Calculated properties

Ir3Zn (Imm2) / r²SCAN / incompressibility: 300 GPa
tetragonal LaSb (No. 123) / r²SCAN+rVV10 / incompressibility: 63 GPa; vs experimental value: LaSb (Fm-3m): bulk modulus 71.5 GPa (powder, high-pressure X-ray diffraction)
tetragonal Ta3Te2 (No. 139) / r²SCAN+D4 / incompressibility: 63 GPa
orthorhombic Cu2MgSiSeS3 (No. 31) / r²SCAN / incompressibility: 76 GPa
hexagonal Ti4GeN3 (No. 194) / r²SCAN+rVV10 / incompressibility: 230 GPa
triclinic Fe5(PO4)4 (No. 2) / r²SCAN / incompressibility: 92 GPa
tetragonal RbZn4P3 (No. 123) / r²SCAN / incompressibility: 43 GPa
rhombohedral GdCuO2 (No. 166) / r²SCAN+U+rVV10 / incompressibility: 124 GPa
monoclinic Er2Rh2Th2HfO12 (No. 12) / r²SCAN / incompressibility: 189 GPa
monoclinic AgCuCdSiS4 (No. 7) / r²SCAN+rVV10 / incompressibility: 75 GPa
orthorhombic HfNb2Mo (No. 71) / r²SCAN / incompressibility: 167 GPa
Li3Ti2V3O10 (C2/m) / r²SCAN+U / incompressibility: 101 GPa